Within HSE06, ordered In0.75Al0.25P0.5As0.5 (R3m, rhombohedral) (in the unit cell of Ga3AlP2As2) is found to have a theoretical Eg^dir of 2.250 eV.

Within HSE06, CuAgCdSnSTe3 (P1) is found to have a theoretical band gap of 0.68 eV.

Within PET-OMat-S (machine-learned potential), RhRbF6 (R-3m, rhombohedral) is found to have a softest optical mode frequency at q = 0 (negative if unstable) of 37.25 1/cm.

Within WC, Al2InN3 (P3m1, trigonal) is found to have a theoretical band gap of 1.08 eV.

Within PBEsol, TiNb2Al9 (Fmmm) is found to have a formation energy from the elements of -0.42 eV/atom.

CuRh2Ta (Pmmm, orthorhombic) was studied in SCAN, where its electronic density of states near the Fermi level (within about 0.2 eV) equals 0.357 states/eV per atom and its Fermi-surface average of vF equals 3.264 10⁵ m/s.

Al2SrO4 (Pnma, orthorhombic) (at a pressure of 2.5 GPa) was studied in PBEsol (remark: without LO-TO splitting), where its ω_max(Γ) equals 758 1/cm.

BaSnO3 (Cmcm) was studied in PET-OMAD-S (machine-learned potential), where its volume equals 14.5 Å³ per atom. When BaSnO3 (Pm-3m) is measured, the volume is 13.87 Å³/atom (diffraction).